Relaxed structures from a DFT study of interstitial H in ZnS (F-43m)

They can include metastable forms and reference structures, such as a clean host or a free molecule. Learned potentials proposed many of the starting structures, and made any amorphous part.

A periodic cell (HS27Zn27, charge -1), relaxed in DD-RSH-CAM with forces of up to 0.11 eV/Å left:
55
Lattice="-8.0852 0 8.0852 0 8.0852 8.0852 -8.0852 8.0852 0" pbc="T T T"
Zn -0.022 0.041 0.021
Zn -2.7 2.721 0.043
Zn -5.428 5.439 0.057
Zn -2.687 0.084 2.689
Zn -5.409 2.71 2.707
Zn -0.041 2.72 2.703
Zn -8.075 5.429 2.702
Zn -2.709 5.413 2.71
Zn -5.406 8.107 2.715
S -4.057 4.053 4.061
S -6.75 6.765 4.066
S -9.425 9.448 4.078
Zn -5.432 0.086 5.436
Zn -8.085 2.726 5.412
Zn -2.705 2.709 5.412
Zn -5.406 5.412 5.407
Zn -0.056 5.436 5.431
Zn -2.713 8.105 5.406
Zn -8.133 8.062 5.468
S -9.522 6.63 6.661
S -6.714 9.43 6.722
S -6.755 4.07 6.758
S -4.064 6.765 6.752
S -12.127 9.452 6.78
S -9.441 12.13 6.771
Zn -10.739 8.043 8.041
Zn -5.411 2.724 8.086
Zn -2.7 5.429 8.077
Zn -8.092 5.488 8.098
Zn -5.465 8.058 8.139
Zn -8.076 10.745 8.08
S -9.437 4.082 9.442
S -9.429 9.396 9.435
S -4.076 9.45 9.427
S -12.088 12.111 9.357
S -6.765 12.132 9.444
S -9.443 14.851 9.448
S -6.653 6.625 9.534
S -12.134 6.772 9.453
S -14.836 9.459 9.453
Zn -8.037 8.042 10.743
Zn -10.785 10.8 10.788
Zn -13.218 13.253 11.074
S -9.448 6.77 12.135
S -12.129 9.415 12.133
S -6.775 9.453 12.132
S -9.359 12.115 12.094
S -14.962 12.132 12.185
H -12.177 12.211 12.179
S -12.142 15.041 12.151
Zn -11.074 13.253 13.223
Zn -13.421 10.891 13.422
S -9.451 9.461 14.836
S -14.848 14.858 14.85
S -12.183 12.132 14.965

A periodic cell (HS27Zn27, atomic moments summing to 0.6 μB), relaxed in r2SCAN:
55
Lattice="-8.0852 0 8.0852 0 8.0852 8.0852 -8.0852 8.0852 0" pbc="T T T"
H -1.369 1.328 1.157
Zn -0.019 2.681 2.675
Zn -2.708 5.386 2.686
Zn -5.399 8.075 2.685
S -4.05 4.024 4.033
S -6.747 6.72 4.033
S -9.446 9.412 4.043
Zn -2.704 2.687 5.384
Zn -5.401 5.381 5.381
Zn -0.007 5.384 5.39
Zn -8.097 8.078 5.384
Zn -2.728 8.054 5.355
Zn -5.398 10.777 5.392
S -6.751 4.021 6.723
S -9.444 6.721 6.728
S -4.057 6.713 6.73
S -12.136 9.414 6.727
S -6.75 9.411 6.729
S -9.443 12.105 6.73
Zn -5.396 2.69 8.067
Zn -8.093 5.388 8.069
Zn -2.713 5.366 8.076
Zn -10.788 8.082 8.079
Zn -5.414 8.067 8.077
Zn -0.052 8.1 8.094
Zn -2.679 10.726 8.1
Zn -8.092 10.774 8.081
Zn -5.399 13.467 8.079
S -9.442 4.047 9.419
S -12.136 6.721 9.423
S -6.749 6.711 9.427
S -14.812 9.415 9.418
S -9.441 9.415 9.426
S -4.084 9.402 9.432
S -12.145 12.107 9.426
S -6.748 12.11 9.428
S -9.455 14.774 9.429
Zn -5.404 5.379 10.783
Zn -8.093 8.077 10.773
Zn -2.708 8.075 10.775
Zn -10.791 10.775 10.771
Zn -5.405 10.776 10.778
Zn -8.092 13.465 10.777
S -9.441 6.711 12.115
S -12.146 9.418 12.115
S -6.743 9.409 12.117
S -14.84 12.101 12.122
S -9.45 12.114 12.117
S -12.141 14.8 12.129
Zn -8.088 10.78 13.44
Zn -10.8 13.459 13.483
Zn -13.494 16.155 13.482
S -9.448 9.407 14.746
S -12.125 12.091 14.838
S -14.846 14.811 14.833
